Calculated properties

Formula	Symmetry	experimental value	Theory	Result
Li2KSb	R3m	-	DFT (r2SCAN)	density 2.382 g/cm³; mean distance to the nearest neighbour 2.875 Å; lattice constant a 4.793 Å; lattice constant c 18.37 Å; mean distance from the Sb site to its 6 nearest neighbours 2.798 Å
GaIn5Sb6	P3m1	-	DFT (r2SCAN)	density 5.559 g/cm³; mean distance to the nearest neighbour 2.793 Å; lattice constant a 4.576 Å; lattice constant c 22.64 Å; mean distance from the Sb site to its 4 nearest neighbours 2.812 Å
Pb6S2TeSe3	Cm	-	hybrid DFT (HSE06)	density 7.918 g/cm³; mean distance to the nearest neighbour 3.033 Å; lattice constant a 22.63 Å; lattice constant b 4.355 Å; lattice constant c 7.543 Å; β of the conventional cell 109.4 °
LiBa2O6I	Fm-3m	-	hybrid DFT (HSE06)	density 6.094 g/cm³; mean distance to the nearest neighbour 2.116 Å; lattice constant a 8.193 Å; mean distance from the Li site to its 6 nearest neighbours 2.220 Å
ordered RbNaSe0.5Te0.5	P4mm	-	DFT (r2SCAN)	density 3.430 g/cm³; mean distance to the nearest neighbour 3.202 Å; lattice constant a 5.014 Å; lattice constant c 8.154 Å; mean distance from the Rb site to its 9 nearest neighbours 3.738 Å
PdAg2S2	Cmc21	-	DFT (r2SCAN)	density 6.842 g/cm³; mean distance to the nearest neighbour 2.432 Å; lattice constant a 3.439 Å; lattice constant b 9.258 Å; lattice constant c 11.78 Å; mean distance from the Ag site to its first shell of neighbours 2.915 Å
ordered La2GaSn1.5Ge1.5	C2	-	DFT (r2SCAN)	density 6.666 g/cm³; mean distance to the nearest neighbour 2.812 Å; lattice constant a 6.207 Å; lattice constant b 16.41 Å; lattice constant c 6.206 Å; β of the conventional cell 90.50 °
iridarsenite (IrAs2)	P21/c	density 10.92 g/cm³ (arsenopyrite, 298 K), a = 6.055, b = 6.072, c = 6.159 Å (powder, on the paper's own axes)	DFT (r2SCAN)	density 10.73 g/cm³; mean distance to the nearest neighbour 2.442 Å; lattice constant a 6.089 Å; lattice constant b 6.097 Å; lattice constant c 6.189 Å; β of the conventional cell 112.9 °
Al3GaSe2S2	Pm	-	HSE06+D3	density 3.281 g/cm³; mean distance to the nearest neighbour 2.342 Å; lattice constant a 6.327 Å; lattice constant b 3.659 Å; lattice constant c 8.396 Å; β of the conventional cell 104.0 °
ordered BaZr0.5Ti0.5O3	Fm-3m	-	hybrid DFT (HSE06)	density 6.227 g/cm³; mean distance to the nearest neighbour 2.174 Å; lattice constant a 5.771 Å; lattice constant c 14.14 Å; mean distance from the Ba site to its 12 nearest neighbours 2.886 Å
PdTa5	Cmmm	-	DFT (r2SCAN)	density 16.08 g/cm³; mean distance to the nearest neighbour 2.788 Å; lattice constant a 4.672 Å; lattice constant b 13.50 Å; lattice constant c 3.309 Å; mean distance from the Ta site to its first shell of neighbours 2.992 Å
Bi2AuRuO6	R3	-	DFT-PBEsol	density 9.618 g/cm³; mean distance to the nearest neighbour 2.053 Å; lattice constant a 5.790 Å; lattice constant c 14.49 Å; mean distance from the Au site to its 3 nearest neighbours 2.184 Å